Computed values

Crystal, Space group, System, Functional, Result, measured
monoclinic HfSi3O8, #12, -, AM05, volume 9 Å³/atom, -
rhombohedral ordered SnS1.75Se0.25, #160, biaxially strained by -1.6% in the (10-10) plane, DFT-LDA, mean electron effective mass 0.36 m_e, -
orthorhombic ZrGeO4, #65, -, PW91, volume 11 Å³/atom, ZrGeO4 (I41/a): volume 10.41 Å³/atom (diffraction)
tetragonal Hf4Sr2PbBaO12, #139, biaxially strained by -0.5% in the (001) plane, GGA-PBE, "energy relative to the unstrained cell 0.975 meV/atom; mean in-plane stress, positive in tension -1.914 GPa", -